First-principles data

PBEsol+SOC gives tetragonal Fe5NiGa2 [I4/mmm, No. 139] a net magnetization of 1.5 μB per atom.
When Lu2V2O7 (Fd-3m) is measured, the net moment is 0.176 μB/atom (at 5 K, by magnetisation measurements, on a polycrystal). r²SCAN+D3(BJ) predicts that pyrochlore Lu2V2O7 (-1.2% [110] uniaxial strain) has a net magnetization of 0.2 μB per atom.
DFT-LDA gives Co3Rh [Pm-3m] (on the lattice of Ir3Rh) a net magnetization of 1.6 μB per atom.
DFT-LDA gives trigonal InGeCrF6 [P3, No. 143] (+0.75% [11-20] uniaxial strain) a net magnetization of 0.3 μB per atom.